compound; symmetry; case; functional; result; lab value
Ni₄Zr₃Ge₄; Immm, No. 71; +2.4% biaxial strain in the (001) plane; DFT-r2SCAN; "lattice parameter a 4.012 Å; b 6.656 Å; lattice parameter c 12.76 Å; density ρ 7.789 g cm⁻³; ⟨dNN⟩ 2.498 Å; shortest center-to-vertex distance in the Ge coordination polyhedron 2.383 Å"; -
CdAsP; C2, No. 5; -; DFT-r2SCAN; "lattice parameter a 7.379 Å; b 5.695 Å; lattice parameter c 6.426 Å; density ρ 5.617 g cm⁻³; ⟨dNN⟩ 2.500 Å; cell angle beta (conventional cell) 107.1 °"; -
CuNd₂O₄; I4/mmm, No. 139; at 6 GPa; DFT-PBEsol; "lattice parameter a 3.859 Å; lattice parameter c 11.54 Å; density ρ 8.041 g cm⁻³; ⟨dNN⟩ 2.128 Å; shortest center-to-vertex distance in the O coordination polyhedron 1.930 Å; largest O–ligand distance in the first coordination shell 2.276 Å"; "CuNd2O4 (I4/mmm) at ambient pressure: a = 3.943, c = 12.155 Å (X-ray powder diffraction); CuNd2O4 (tetragonal, I4/mmm) at ambient pressure: density 7.3 g/cm³"
KNaNb2O6; Cm; -; DFT-PBEsol; "lattice parameter a 8.066 Å; b 7.867 Å; lattice parameter c 3.966 Å; density ρ 4.538 g cm⁻³; ⟨dNN⟩ 2.046 Å; cell angle beta (conventional cell) 90.26 °"; Na0.5K0.5NbO3 (alloy, Amm2): density 4.46 g/cm³ (ceramic, hot pressed, 98.9% dense)